Compound & Symmetry & Case & Functional & Remark & Result & observed \\
\hline
beta-SnSe & Cmcm & - & rev-vdW-DF2 & - & volume 26.8 A^3/atom & SnSe (Fm-3m): volume = 27.27 Å³/atom (diffraction) \\
monoclinic ScGa$_2$AlN$_4$ & Pm & at 2 GPa & PET-OMAD-S+D3(BJ) (machine-learned potential) & - & volume 11.5 A^3/atom & - \\
cubic W$_3$Au & Pm$\bar{3}$n & -1.6% uniaxial strain along [111] & AM05 & - & volume 15.7 A^3/atom & - \\
orthorhombic MnB$_4$ & Pnnm & +2% biaxial strain in the (100) plane & DFT-PBEsol & - & lattice parameter a 4.535 angstrom; unit-cell parameter b 5.445 angstrom; unit-cell parameter c 2.979 angstrom; mass per unit volume 4.433 g cm⁻³; average distance from each atom to its closest neighbor 1.796 angstrom; min. B–1NN distance 1.738 angstrom & unstrained MnB4 (C2/m): density = 4.45 g/cm³ (X-ray density) \\
monoclinic ordered SnSe$_{0.5}$Te$_{0.5}$ & Cm & - & DFT-HSE06 & - & calculated smallest valence-to-conduction band gap at the same k-point 1.111 eV; harmonic mean of the directional hole effective masses 0.164 mₑ; median energy of optical excitations 2.808 eV & - \\
tetragonal Ba$_3$Bi$_2$O$_7$ & I4/mmm & - & MACE-MPA-0 (machine-learned potential) & without LO-TO splitting & highest phonon wavenumber at q = 0 (without LO–TO splitting) 501 1/cm & - \\
Hf3ZrS8 & R-3m & +2.4% uniaxial strain along [1-100] & SevenNet-l3i5+D3(BJ) (machine-learned potential) & - & ΔE vs. the undeformed cell 4.467 meV atom⁻¹; applied uniaxial stress (σ > 0 for tension) 2.698 GPa & - \\
monoclinic NaBiHf$_2$O$_6$ & C2/m & - & DFT-PBEsol & - & Θ$_D$ (elastic) 280.7 K & - \\
orthorhombic NbIr$_2$Co & Ama2 & - & DFT-r2SCAN & - & mass per unit volume 15.91 g cm⁻³; average distance from each atom to its closest neighbor 2.617 angstrom; lattice parameter a 4.375 angstrom; unit-cell parameter b 9.455 angstrom; unit-cell parameter c 5.412 angstrom; shortest interatomic distance involving Ir 2.595 angstrom & - \\
TaCoNi & Cmcm & - & WC & - & electronic density of states near the Fermi level (within about 0.2 eV) 0.745 states/eV per atom & - \\
orthorhombic VRh & Pmma & on the lattice of TaRh & DFT-PBEsol & - & Θ$_D$ (elastic) 332.1 K & - \\
Heusler Co$_2$MnGa & Fm$\bar{3}$m & - & WC & - & net magnetic moment μ 1.02 μB/atom & saturation moment per atom = 1.012 μB (L21 full Heusler (Cu2MnAl type), magnetometry) \\